Computed values

| formula | space group | functional | remark | result | experiment |
|---|---|---|---|---|---|
| alpha-lithium iron(II) phosphate | - | PBEsol+U | of the electrons alone, at long wavelengths, on the crystal relaxed again in that, with a U of 3.5 eV on Fe | refraction index 1.80; n_max − n_min 0.0244 | refractive index 1.694 (triphylite, at 589 nm, least principal value), size of the birefringence 0.008 (triphylite) |
| C14 ScOs2 | - | r2SCANh | - | atomic volume 16 Å³/atom | - |
| α-divanadium pentoxide | Pmmn | revTPSS | - | unit-cell parameter a 3.571 angstrom; lattice parameter b 11.567 angstrom; c-axis lattice parameter 4.412 angstrom | a = 11.51, c = 4.37 Å (single crystal, on the paper's own axes) |
| wolframite-type zinc tungsten oxide | - | PBE+U | - | unit-cell parameter a 4.737 angstrom; lattice parameter b 5.807 angstrom; c-axis lattice parameter 4.976 angstrom; unit cell parameter beta 91.03 deg | a = 4.68, b = 5.712, c = 4.933 Å (wolframite, powder x-ray diffraction, on the paper's own axes) |
| EuCdGeS4 | Ama2 | DFT-HSE06 | - | formation enthalpy -1.1 eV/atom | - |
| trigonal Bi4GeTe7 | P-3m1 | PBE+D3 | - | formation enthalpy -0.2 eV/atom | formation enthalpy -191 kJ/mol, or -0.165 eV/atom (quantitative DTA) |
| wurtzite cadmium(II) selenide | - | HSEsol | - | bulk elastic modulus 55 GPa | bulk modulus 53.7 GPa (wurtzite) |
| α-diarsenic tritelluride | C2/m | HSEsol | - | unit-cell parameter a 14.403 angstrom; lattice parameter b 3.979 angstrom; c-axis lattice parameter 9.848 angstrom; unit cell parameter beta 94.78 deg | a = 14.4 Å (300 K, on the paper's own axes) |
| cotunnite (PbCl2) | Pnma | optB88-vdW | - | theoretical bandgap 3.8 eV | band gap 4.86 eV (orthorhombic, 5 K, from n=1 and n=2 excitons, assumed hydrogenic, exciton series) |
| rhombohedral Na3Li(SO4)2·6H2O | R3c | BLYP | - | unit-cell parameter a 8.627 angstrom; c-axis lattice parameter 30.920 angstrom | a = 8.44, c = 30.19 Å |
| orthorhombic BaHgSe2 | Pmc21 | SCAN | - | formation enthalpy -1.3 eV/atom | - |
| gallium monoarsenide | - | HSEsol | - | TO phonon frequency at Γ 275 1/cm | zone-centre TO phonon 8.06 THz (cubic) |